When Cu2In (Cmcm) (at 8 GPa) is calculated with DFT (r2SCAN), the lattice parameter a is 8.559 Å, the lattice constant b is 4.557 Å, the lattice constant c is 4.294 Å, the crystallographic density Dx is 9.595 g/cm3, the mean NN distance is 2.548 Å and the shortest center-to-vertex distance in the In coordination polyhedron is 2.639 Å.
We ran DFT (r2SCAN) on KGeAs (P3m1) and found that its lattice parameter a is 3.896 Å, its lattice constant c is 6.224 Å, its crystallographic density Dx is 3.788 g/cm3 and its mean NN distance is 2.803 Å.
We ran DFT (PBEsol) on GaAl2Pt9 (P-3m1, no. 164) and found that its lattice parameter a is 5.488 Å, its lattice constant c is 6.716 Å, its crystallographic density Dx is 17.82 g/cm3 and its mean NN distance is 2.732 Å.
When ordered Mg0.5Zn0.5S0.75Se0.25 (Pm, no. 6) is calculated with DFT (r2SCAN), the lattice parameter a is 6.451 Å, the lattice constant b is 3.960 Å, the lattice constant c is 6.867 Å, the crystallographic density Dx is 3.356 g/cm3, the mean NN distance is 2.378 Å and the angle between the a and c axes of the conventional cell is 90.13 °.
We ran DFT (r2SCAN) on RhZrHf2 (P4/mmm, no. 123) (uniaxial [110] strain of -1.6%) and found that its lattice parameter a is 3.264 Å, its lattice constant c is 7.389 Å, its crystallographic density Dx is 11.63 g/cm3, its mean NN distance is 2.866 Å, its shortest center-to-vertex distance in the Zr coordination polyhedron is 3.093 Å and its longest Zr–neighbour distance in the first coordination sphere is 3.694 Å.
When ScHgRbF6 (P312, no. 149) (uniaxial [11-20] strain of -1.2%) is calculated with DFT (r2SCAN), the lattice parameter a is 5.922 Å, the crystallographic density Dx is 4.276 g/cm3, the mean NN distance is 2.146 Å, the shortest center-to-vertex distance in the Rb coordination polyhedron is 2.831 Å, the longest Rb–neighbour distance in the first coordination sphere is 2.842 Å and the average lateral strain is 0.571 %.
When CrHf2N3 (Immm, no. 71) (biaxially strained by -0.75% in the (001) plane) is calculated with DFT (r2SCAN), the lattice parameter a is 3.102 Å, the lattice constant b is 4.446 Å, the lattice constant c is 9.413 Å, the crystallographic density Dx is 11.54 g/cm3, the mean NN distance is 2.168 Å and the shortest center-to-vertex distance in the Cr coordination polyhedron is 2.171 Å.
When Nb2Cu4TlKS8 (Pm, no. 6) (biaxially strained by -1% in the (100) plane) is calculated with DFT (r2SCAN), the lattice parameter a is 5.523 Å, the lattice constant b is 7.354 Å, the lattice constant c is 9.457 Å, the crystallographic density Dx is 4.216 g/cm3, the mean NN distance is 2.426 Å and the shortest center-to-vertex distance in the Nb coordination polyhedron is 2.282 Å.
We ran hybrid DFT (HSE06) on TaInO4 (Cmmm, no. 65) (biaxially strained by +4.5% in the (001) plane) and found that its lattice parameter a is 7.051 Å, its lattice constant b is 7.313 Å, its lattice constant c is 3.072 Å, its crystallographic density Dx is 7.544 g/cm3, its mean NN distance is 2.034 Å and its shortest center-to-vertex distance in the In coordination polyhedron is 2.149 Å.
When NiCo7Ti4 (P2/m, no. 10) is calculated with DFT (r2SCAN), the lattice parameter a is 4.653 Å, the lattice constant b is 4.663 Å, the lattice constant c is 6.585 Å, the crystallographic density Dx is 7.702 g/cm3, the mean NN distance is 2.451 Å and the angle between the a and c axes of the conventional cell is 90.20 °.
When CaMg2S3 (P-3m1) is calculated with DFT (r2SCAN), the lattice parameter a is 3.792 Å, the lattice constant c is 9.305 Å, the crystallographic density Dx is 2.649 g/cm3 and the mean NN distance is 2.654 Å.
We ran DFT (r2SCAN) on Ni3In (Pm-3m) and found that its lattice parameter a is 3.699 Å, its crystallographic density Dx is 9.546 g/cm3 and its mean NN distance is 2.615 Å. In experiments on Ni3In (Pm-3m), a = 3.75 Å (powder).
When AgAu3 (Fmmm, no. 69) is calculated with DFT (r2SCAN), the lattice parameter a is 5.823 Å, the lattice constant b is 5.824 Å, the lattice constant c is 8.233 Å, the crystallographic density Dx is 16.62 g/cm3, the mean NN distance is 2.911 Å and the Ag–neighbour distance averaged over the 12 closest atoms is 2.911 Å.
We ran hybrid DFT (HSE06) on RaBa2Se3 (P-3m1) and found that its lattice parameter a is 4.736 Å, its lattice constant c is 11.61 Å, its crystallographic density Dx is 5.431 g/cm3, its mean NN distance is 3.339 Å and its Ba–neighbour distance averaged over the 6 closest atoms is 3.329 Å.
When wurtzite ZnTe (P63mc, no. 186) (P = 2 GPa) is calculated with DFT (r2SCAN), the lattice parameter a is 4.257 Å, the lattice constant c is 7.017 Å, the crystallographic density Dx is 5.819 g/cm3, the mean NN distance is 2.614 Å, the shortest center-to-vertex distance in the Zn coordination polyhedron is 2.614 Å and the longest Zn–neighbour distance in the first coordination sphere is 2.618 Å. In the lab, ZnTe (F-43m) at ambient pressure shows a density of 5.64 g/cm³ (300 K). In the lab, ZnTe (wurtzite, P63mc) at ambient pressure shows a = 4.31, c = 7.09 Å (298 K).
When PdSeO4 (C2/c) (+1.2% uniaxial strain along [100]) is calculated with DFT (PBEsol), the lattice parameter a is 7.863 Å, the lattice constant b is 6.330 Å, the lattice constant c is 7.701 Å, the crystallographic density Dx is 4.367 g/cm3, the mean NN distance is 1.733 Å and the shortest center-to-vertex distance in the O coordination polyhedron is 1.680 Å. As measured, PdSeO4 (C2/c) has a = 8.171, b = 5.286, c = 8.115 Å (single crystal, single-crystal X-ray diffraction, on the paper's own axes).